How well do first-principles methods describe AgHgVO4 (C2)?

### Volume
| source | value | notes |
|---|---|---|
| DFT-PBE | 15.03 Å³/atom | calculated |
| DFT-r2SCAN | 14.19 Å³/atom | calculated |
| r2SCAN+rVV10 | 13.86 Å³/atom | calculated |
| measured | 14.04 Å³/atom | 293 K, diffraction |